Mg$_{3}$FeAl$_{9}$Si$_{5}$ (#189) | r²SCAN | shear modulus G: 55 GPa | E-modulus: 137 GPa
Sr$_{2}$CuSn$_{3}$ (#69) | r²SCAN | computed electronic band gap: 0.00 eV
WMo7(P2O7)8 (P-1) | r2SCAN+U (remark: the magnetic order is undecided) | largest atomic magnetic moment: 1.15 μB | μ$_{0M}$: 0.09 T | energy by which FM order is favored over the best competing order: -2 meV per magnetic atom
titanyl sulfate (TiO(SO$_{4}$)) (#62), (100) facet | r2SCAN+rVV10 | surface energy per unit area: 0.58 J m-2
orthorhombic yttrium tungstate | r²SCAN | net magnetic moment μ: 0.00 Bohr magnetons per atom
Mg2Cd2Te3Se (Cm), (30-1) surface | r2SCAN+rVV10 | surface energy per unit area: 0.44 J m-2
CaYO2(O2) (Cm) | r²SCAN (remark: without LO-TO splitting) | maximum zone-center phonon frequency (no LO-TO splitting): 1198 cm⁻¹
CuAg9 (P4/mmm) | r²SCAN | V/N: 16.7 A^3/atom
CaSnO3 (Pnma) | r2SCAN+U | shear modulus G: 89 GPa | E-modulus: 227 GPa [expt.: shear modulus = 88 GPa (powder, ultrasonic interferometry)]
SiSe (Cmc21) | rev-vdW-DF2 | formation energy from the elements: -0.26 eV per atom
Ru$_{4}$Ir$_{3}$ (#176) | r²SCAN | net magnetic moment μ: 0.00 Bohr magnetons per atom
alpha-quartz-type aluminum phosphate(01-12) | band alignment in G0W0 (on r2SCAN's bands) | G₀W₀ ionisation potential (IP): 10.56 eV | E$_{vac}$ − E$_{CBM}$ (G0W0, most stable face): 0.79 eV